Simulation summary

With optB86b-vdW, we obtain for substitutional Al on the Sn site (AlSn) (5-fold site) in SnPbSSe in Cm (site fraction 1/6) a calculated maximum gap around the Fermi energy of 0.640 eV and a calculated HOMO-LUMO energy gap ΔEHL of 0.000 eV.
Calculations on a neutral S interstitial (S_{i}) in AlCrLa3S7 in P6_3 (24 atoms/cell) with HSE06 (remark: doubtful) yield a calculated maximum gap around the Fermi energy of 1.654 eV.
Calculations on MgBaO2 in P4/nmm with r2SCAN yield a calculated maximum gap around the Fermi energy of 3.186 eV and a calculated HOMO-LUMO energy gap ΔEHL of 3.186 eV.
With PBEsol, we obtain for HfPbO3 in R3m a calculated maximum gap around the Fermi energy of 2.969 eV and a calculated HOMO-LUMO energy gap ΔEHL of 2.969 eV. In the lab, HfPbO3 (perovskite, Pbam) shows a band gap of 3.4 eV (optical measurement).
Calculations on In2ScYN4 in Cmmm with HSE06 yield a calculated maximum gap around the Fermi energy of 0.911 eV and a calculated HOMO-LUMO energy gap ΔEHL of 0.911 eV.
With HSE06, we obtain for La2Zr2O7 in Fd-3m a calculated maximum gap around the Fermi energy of 5.661 eV and a calculated HOMO-LUMO energy gap ΔEHL of 5.661 eV.
With PBEsol+D3, we obtain for Sb substituting for Ca in CaB4O7 in Pmn21 (1 in 4) a calculated maximum gap around the Fermi energy of 3.420 eV and a calculated HOMO-LUMO energy gap ΔEHL of 0.198 eV.
With r2SCAN, we obtain for MnLaCsCl6 in P312 a calculated maximum gap around the Fermi energy of 3.649 eV and a calculated HOMO-LUMO energy gap ΔEHL of 3.649 eV.
Calculations on Re substituting for Mn in MnCl2Br2 in P-1 (1 in 6) with evGW0@r2SCAN yield a calculated maximum gap around the Fermi energy of 1.295 eV and a calculated HOMO-LUMO energy gap ΔEHL of 1.295 eV.
With HSE06, we obtain for a neutral Zn-site vacancy (VZn) in ZnNiLa2O6 in C2/m (40 atoms/cell) a calculated maximum gap around the Fermi energy of 1.381 eV, a calculated HOMO-LUMO energy gap ΔEHL of 0.000 eV, a total magnetic moment per cell of 2 Bohr magnetons and a largest atomic spin magnetic moment of 0.263 Bohr magnetons.
Calculations on As substituting for Te in Rb2KTeH in P4/mmm (1 in 8) with MS0 yield a calculated maximum gap around the Fermi energy of 1.645 eV and a calculated HOMO-LUMO energy gap ΔEHL of 0.853 eV.
With DD-r2SCANH, we obtain for substitutional C on the Ge site (CGe) in ilmenite-type MgGeO3 in R-3 (site fraction 1/8) a calculated maximum gap around the Fermi energy of 6.675 eV and a calculated HOMO-LUMO energy gap ΔEHL of 6.675 eV. In experiments on undoped MgGeO3 (Pbca), the optical gap is 5.68 eV (polycrystal, 295 K, diffuse reflectance).
Calculations on SiO2 in P21 with SOGGA11-X yield a calculated maximum gap around the Fermi energy of 9.570 eV and a calculated HOMO-LUMO energy gap ΔEHL of 9.570 eV. In experiments on SiO2 (phase not stated), the band gap is 9.0 eV (300 K).
With DD-RSH-CAM, we obtain for ordered Cd0.5Zn0.5S0.75Se0.25 in P2 (remark: doubtful: the k-mesh, or the interpolation on it, may be too coarse) a calculated maximum gap around the Fermi energy of 2.906 eV and a calculated HOMO-LUMO energy gap ΔEHL of 2.906 eV.
Calculations on InMoO4F in C2/m with HSE06 yield a calculated maximum gap around the Fermi energy of 5.557 eV and a calculated HOMO-LUMO energy gap ΔEHL of 5.557 eV.
With r2SCAN0, we obtain for CrLi2NaO4 in I-42m (remark: doubtful) a calculated maximum gap around the Fermi energy of 3.298 eV.